Calculated properties

Task: estimate the mBJ result for Na2CO3 in C2/m (+1.5% biaxial strain in the (001) plane) (remark: doubtful).
Answer: directional harmonic mean hole mass ⟨1/m$_{h}$*⟩⁻¹ 4.726 m₀

Q: What does DFT-PBEsol give for Hg3Al2S6 in R3?
A: The ΔH$_{f}$ is -0.56 eV per atom.

Q: What does DFT-PBE give for orthorhombic ZrTaSi$_{2}$ in Pmmm?
A: The longest Ta–X distance (X = first-shell neighbor) is 2.669 angstrom.

Q: What does DFT-PBE give for rhombohedral Sc$_{2}$BaSnO$_{6}$ in R3?
A: The calculated minimum direct energy gap is 2.973 eV.

Q: What does DFT-PBEsol give for Rb2O6IBr in Cm (on the lattice of Cs2O6IBr)?
A: The static dielectric constant κ is 9.8.

Experiment gives WMoS4 (alloy, P63/mmc) a band gap of 1.4 eV (photoluminescence at ambient conditions).
Task: estimate the GW (G0W0 from PBE) result for hexagonal WMoS$_{4}$ in P$\bar{6}$m2.
Answer: calculated energy gap 1.27 eV

Experiment gives KTaO3 (Pm-3m) a smallest direct gap of 4.15 eV (295 K, spectroscopic ellipsometry).
Q: What does GW (G0W0 from PBE) give for cubic KTaO$_{3}$?
A: The calculated minimum direct energy gap is 4.035 eV.

Task: estimate the non-SCC DFTB (tight binding) result for c-BN (+1.2% uniaxial strain along [110]).
Answer: strain energy per atom 1.808 meV/atom and longitudinal stress in uniaxial tension (+) or compression (−) 7.470 GPa

Task: estimate the DFT-PBEsol result for Ga3Al3P5As in P3m1.
Answer: ΔH$_{f}$ -0.45 eV per atom

Q: What does PET-OMAD-S (machine-learned potential) give for Cd2SbCl in R-3m?
A: The lowest q = 0 optical phonon frequency ν$_{opt}$ (minus sign if imaginary) is -39.34 cm-1.

Task: estimate the DFT-PBE result for orthorhombic CrNi$_{3}$Ge$_{2}$ in Pnma.
Answer: maximum spin magnetic moment on a single atom 2.770 Bohr magnetons

Q: What does DFT-PBEsol give for monoclinic InGa$_{4}$N$_{3}$Sb$_{2}$ in Cm?
A: The ΔH$_{f}$ is -0.10 eV per atom.

Task: estimate the DFT-PBE result for Pb3Sn2Se2Te3 in I4mm (-3% uniaxial strain along [110]).
Answer: strain energy per atom 10.61 meV/atom and longitudinal stress in uniaxial tension (+) or compression (−) -3.591 GPa

Task: estimate the DFT (r2SCAN) result for monoclinic Ti$_{3}$VB$_{4}$ in Pm (+3% biaxial strain in the (001) plane).
Answer: density of states within about 0.2 eV of the Fermi energy 0.504 states/eV per atom

Task: estimate the DFT (LDA) result for rhombohedral Si$_{5}$Ge$_{3}$Sn$_{2}$ in R3m.
Answer: mean atomic volume 22.7 Å^3/atom

Task: estimate the DFT-PBEsol result for trigonal AlScN$_{2}$ in P3m1.
Answer: directional harmonic mean hole mass ⟨1/m$_{h}$*⟩⁻¹ 0.461 m₀

In the lab, Bi2Te3 (R-3m) shows a smallest direct gap of 0.18 eV.
Task: estimate the DFT (r2SCAN) result for rhombohedral Bi$_{2}$Te$_{3}$ in R$\bar{3}$m.
Answer: calculated minimum direct energy gap 0.455 eV

Task: estimate the rev-vdW-DF2 result for trigonal ZrSnS$_{3}$Se in P3m1 (-0.75% biaxial strain in the (0001) plane).
Answer: electron band mass 0.52 m₀

Task: estimate the DFT-PBEsol result for NbTi3Si4 in Pmmm (-1.2% biaxial strain in the (001) plane).
Answer: mean atomic volume 14.3 Å^3/atom

Experimentally, NaInO2 (layered structure) at ambient pressure has a band gap of 3.9 eV.
Task: estimate the DFT (r2SCAN) result for trigonal NaInO$_{2}$ in P3m1 (at 4 GPa) (remark: doubtful: the gap is so narrow that the bands may be crossed or inverted).
Answer: calculated energy gap 0.12 eV

Q: What does LAK give for orthorhombic BaPbZr$_{2}$O$_{6}$ in Pmm2 (+1% biaxial strain in the (001) plane) (remark: doubtful)?
A: The directional harmonic mean hole mass ⟨1/m$_{h}$*⟩⁻¹ is 1.751 m₀.

Q: What does DFT (r2SCAN) give for hexagonal TiNb$_{3}$C$_{2}$N$_{2}$ in P$\bar{6}$m2?
A: The density of states within about 0.2 eV of the Fermi energy is 0.405 states/eV per atom, the shear modulus (VRH average) is 127.4 GPa, the E$_{VRH}$ is 335.5 GPa, the single-crystal elastic constant C11 is 567.0 GPa, the single-crystal elastic constant C12 is 183.6 GPa and the single-crystal elastic constant C13 is 153.6 GPa.

Task: estimate the PW91 result for tetragonal MgZnSi$_{2}$As$_{4}$ in I$\bar{4}$ (-3.6% uniaxial strain along [110]) (remark: doubtful).
Answer: electron band mass 0.18 m₀

Task: estimate the MACE-MPA-0 (machine-learned potential) result for orthorhombic Be$_{3}$MgO$_{4}$ in Amm2 (remark: without LO-TO splitting).
Answer: ω$_{max}$(Γ) 898 cm-1

Task: estimate the DFT-PBEsol result for CrNbS4 in Cmmm (+2% uniaxial strain along [001], other dimensions held).
Answer: density of states within about 0.2 eV of the Fermi energy 0.480 states/eV per atom, spin polarization around the Fermi energy 32.28 %, maximum spin magnetic moment on a single atom 2.235 Bohr magnetons, strain energy per atom 2.872 meV/atom and longitudinal stress in uniaxial tension (+) or compression (−) 2.860 GPa

Task: estimate the DFT-PBE result for trigonal YIn$_{2}$N$_{3}$ in P$\bar{3}$m1.
Answer: single-crystal elastic constant C33 292.1 GPa, single-crystal elastic constant C44 70.41 GPa, ν$_{VRH}$ 0.272, aggregate compressional wave velocity V$_{P}$ 6.040 km s⁻¹, polycrystalline shear wave velocity 3.380 km s⁻¹ and Debye temperature Θ$_{D}$ from the average sound velocity 469.2 K

Task: estimate the WC result for InB7N8 in Cm (remark: doubtful: it includes the strain energy of another functional's geometry).
Answer: ΔH$_{f}$ -1.07 eV per atom

Q: What does PBE0@PBE give for a nanosheet of Pb$_{2}$SSe (remark: doubtful)?
A: The E$_{vac}$ − E$_{VBM}$ is 4.90 eV.

Q: What does DFT (LDA) give for rhombohedral Ge$_{3}$Ga$_{2}$S$_{6}$ in R3m?
A: The mean atomic volume is 18.7 Å^3/atom.

Task: estimate the DFT (r2SCAN) result for Pt2Al3 in P-3m1.
Answer: lowest q = 0 optical phonon frequency ν$_{opt}$ (minus sign if imaginary) 112.5 cm-1

Q: What does DFT-PBE give for a nanosheet of InAlO$_{3}$ (remark: without LO-TO splitting)?
A: The ω$_{max}$(Γ) is 651 cm-1.

Task: estimate the DFT-PBEsol result for NbMoN2 in P3m1.
Answer: mean atomic volume 10.2 Å^3/atom